With PBE, we obtain for Rh2O3(II)-type indium oxide a calculated min. direct gap of 0.797 eV. In the lab, In2O3 (cubic, Ia-3) shows a band gap of 2.8 eV.
With PBE, we obtain for aluminum arsenate [I-4] a calculated min. direct gap of 4.507 eV.
With PBEsol, we obtain for SnSi3Ge4 [P-43m] (biaxially strained by -2.25% in the (111) plane, cell otherwise fixed) (remark: doubtful: the gap is so narrow that the bands may be crossed or inverted) a calculated min. direct gap of 0.126 eV.
Calculations on Sn3GeSi2N8 [Pm] ((010)-plane biaxial strain: -1.6%) with PBE0@PBE yield a calculated min. direct gap of 3.409 eV.
With PBE0@PBE, we obtain for Cd2ZnSe3 [P3m1] a calculated min. direct gap of 2.087 eV. In experiments on Cd2ZnSe3 (alloy, P63mc), the band gap is 1.99 eV (295 K, photoluminescence).
With GLLB-SC, we obtain for ZnAl2S4 [Fd-3m] a calculated min. direct gap of 4.030 eV.
Calculations on SrZrO3 [P4/mbm] with r2SCAN+rVV10 yield a calculated min. direct gap of 3.997 eV.
Calculations on Sn2CO2 [I-4m2] (P = 3 GPa) with PBEsol yield a calculated min. direct gap of 0.243 eV.
Calculations on magnesium titanate [P4mm] (P = 15 GPa) with GW (G0W0 from PBE) yield a calculated min. direct gap of 4.680 eV. Measurements on MgTiO3 (geikielite, R-3) at ambient pressure find a band gap of 3.7 eV.
Calculations on OsSbS [P21/c] with PBEsol yield a calculated min. direct gap of 1.332 eV. Measurements on it find a band gap of 1.2 eV (thermal gap, from data above 700 K, resistivity vs temperature).
With r2SCAN+rVV10, we obtain for tantalum pentoxide [Cmmm] (uniaxial strain ε = -1% along [010]) a calculated min. direct gap of 3.182 eV. Experiment gives unstrained Ta2O5 (Amm2) a band gap of 4.0 eV (powder, diffuse reflectance).
Calculations on HfZrS4 [I-4m2] with HSE06 yield a calculated min. direct gap of 1.460 eV.
With GW (G0W0 from PBE), we obtain for strontium titanate [Amm2] a calculated min. direct gap of 4.025 eV. In experiments on SrTiO3 (perovskite, Pm-3m), the smallest direct gap is 3.75 eV (ellipsometry).
Calculations on LaYAl2O6 [I-42m] (-2.4% uniaxial strain along [100]) with HSE06@PBE yield a calculated min. direct gap of 5.288 eV.
Calculations on GeSi2 [P-3m1] with GFN1-xTB (tight binding) yield a calculated min. direct gap of 1.206 eV.
With HSE06@PBE, we obtain for KAgBrI [R3m] (P = 0.5 GPa) a calculated min. direct gap of 3.346 eV.
Calculations on CdZn5S6 [R3m] with PBEsol yield a calculated min. direct gap of 1.562 eV.
With GW (G0W0 from PBE), we obtain for SiGe [P-6m2] (-1% biaxial strain in the (10-10) plane) a calculated min. direct gap of 0.880 eV.
Calculations on HgMgS2 [P3m1] (uniaxial strain ε = +2% along [0001]) with BLYP yield a calculated min. direct gap of 0.756 eV.
With HSEsol, we obtain for InGaP2 [P3m1] a calculated min. direct gap of 1.239 eV. As measured, InGaP2 (alloy, F-43m) has a band gap of 1.9 eV (295 K).
Calculations on Ba3HfZr2O9 [P4/mmm] with r2SCAN yield a calculated min. direct gap of 3.947 eV.
Calculations on Pb2TiSnO6 [I4mm] with HSE06 yield a calculated min. direct gap of 3.810 eV.
With HSE03, we obtain for Ga2Si2O7 [Fd-3m] (P = 6 GPa) a calculated min. direct gap of 3.875 eV.
With HSE06@PBE, we obtain for alpha-mercurous molybdate [C2/c] (uniaxial strain ε = +1.6% along [001]) a calculated min. direct gap of 2.698 eV.
With PBE, we obtain for SiSn [F-43m] (uniaxial strain ε = +1% along [111]) a calculated min. direct gap of 0.301 eV.
Calculations on CsRbI8 [Pc] (biaxially strained by +2% in the (001) plane, cell otherwise fixed) with HSE06@PBE yield a calculated min. direct gap of 2.647 eV.
Calculations on a sheet of TaNbSe2S2I4 (+0.75% uniaxial strain in its plane, at right angles to a shortest lattice vector) with PBE yield a calculated min. direct gap of 1.488 eV.
With PBEsol, we obtain for MgZnO2 [P3m1] a calculated min. direct gap of 1.692 eV. In the lab, MgZnO2 (alloy, P63mc) shows a band gap of 4.5 eV (film).
With LDA, we obtain for titanium dioxide [P3_121] a calculated min. direct gap of 3.295 eV. In the lab, TiO2 (anatase, I41/amd) shows a smallest direct gap of 3.5 eV.
Calculations on lanthanum tantalate [P2/c] (uniaxial strain ε = -0.5% along [001]) with PBE0 yield a calculated min. direct gap of 6.583 eV.
With revPBE, we obtain for Hf2SnPtS8 [P2/m] (uniaxial strain ε = -2.4% along [100]) a calculated min. direct gap of 0.749 eV.
Calculations on Ga4TeSeS2 [P3m1] with r2SCAN+D3(BJ) yield a calculated min. direct gap of 0.810 eV.